Calculated properties

At the HSE level, tetragonal Sr₃AlO₄F (space group #140) shows a calculated band gap of 5.92 eV.

At the DD-RSH-CAM with spin-orbit coupling level, monoclinic CaY₂Te₄ (space group #10) shows a calculated band gap of 1.23 eV.

According to HSE, LiLuS2 (space group R-3m) has a calculated band gap of 2.99 eV.

According to HSEsol, orthorhombic CdZn₂Te₃ (space group #44) has a calculated band gap of 1.90 eV.

According to HSE, triclinic Ca₃Ru₂O₉ (space group #2) has a calculated band gap of 1.72 eV.

According to r²SCAN, BaPdGe2 (space group Pmmn) has a calculated band gap of 0.00 eV.

According to an optimally tuned hybrid with spin-orbit coupling, La2TiO5 (space group Pnma) has a calculated band gap of 5.76 eV.

At the HSE level, LaMnN3 (space group C2/m) shows a calculated band gap of 1.94 eV.

At the HSE level, BaCdO2 (space group Pnma) shows a calculated band gap of 2.26 eV.

According to HSE, monoclinic RbAg₂Sc₃Te₆ (space group #12) has a calculated band gap of 1.08 eV.

Measurements on Bi2OS2 (P4/nmm) find a band gap of 0.99 eV (tetragonal layered, CeOBiS2 type, powder, diffuse reflectance). At the HSE level, tetragonal Bi₂OS₂ (space group #129) shows a calculated band gap of 1.28 eV.

Experiment gives SiC (P63mc) a band gap of 3.0 eV (6H, UV-Vis-NIR transmission). At the HSE level, 6H-SiC (space group P63mc) shows a calculated band gap of 2.92 eV.

At the r²SCAN level, cubic Sc₄Rh₇As₆ (space group #229) shows a calculated band gap of 0.00 eV.

At the r²SCAN level, Sm2InGe2 (space group P4/mbm) (remark: 4f levels left out) shows a calculated band gap of 0.00 eV.

In the lab, BaTi(PO4)2 (phase not stated) shows a band gap of 3.8 eV (298 K). According to an optimally tuned hybrid with spin-orbit coupling, monoclinic BaTi(PO₄)₂ (space group #15) has a calculated band gap of 6.09 eV.

According to DD-r2SCANH with spin-orbit coupling, triclinic ordered GeSe₀.₂₅S₀.₇₅ (space group #2) has a calculated band gap of 1.66 eV.

At the HSE level, CsLuCdTe3 (space group Cmcm) shows a calculated band gap of 2.25 eV.

In the lab, MgTa2O6 (P42/mnm) shows an optical gap of 4.28 eV (at an unstated temperature, from the absorption edge in transmission, on a single crystal). At the HSE level, orthorhombic MgTa₂O₆ (space group #62) shows a calculated band gap of 5.07 eV.

In experiments on Lu2Si2O7 (C2/m), the optical gap is 7.15 eV (10 K, exciton peak in synchrotron VUV luminescence excitation). According to HSE, tetragonal Lu₂Si₂O₇ (space group #96) has a calculated band gap of 7.03 eV.

According to DD-RSH-CAM with spin-orbit coupling, triclinic Al₂Sn₄O₁₀(O₂) (space group #2) has a calculated band gap of 5.61 eV.

At the HSE level, AgHgS (space group C2/m) shows a calculated band gap of 2.29 eV.

At the G0W0 with spin-orbit coupling level, triclinic Na₂Se₂O₇ (space group #2) shows a calculated band gap of 6.85 eV.

According to HSE, tetragonal AgGa₃As₂Se₂ (space group #115) has a calculated band gap of 0.91 eV.

According to r2SCANh, orthorhombic InBr₂ (space group #52) has a calculated band gap of 3.23 eV.